Simulation summary

Rb2S (rubidium sulfide) (space group P4_2/mnm, No. 136) | OFR2 | volume: 45.6 Å³/atom; vs experiment: Rb2S (Fm-3m): volume 37.31 Å³/atom (diffraction)
C1 Sn7 (space group Pm, No. 6) | MACE-MPA-0 (machine-learned potential) | volume: 30.1 Å³/atom